Calculated properties

According to DFT-PBE, BiPd in P21/c has a density of states within about 0.4 eV of the Fermi level of 0.468 states/eV per atom and an energy relative to the Cmc21 structure of -3.94 meV/atom.
According to DFT-PBE, cubic Ag2O in Pn-3m has a volume of 18.6 Å³/atom. Measurements on Ag2O (Pn-3m) find a volume of 17.50 Å³/atom (diffraction).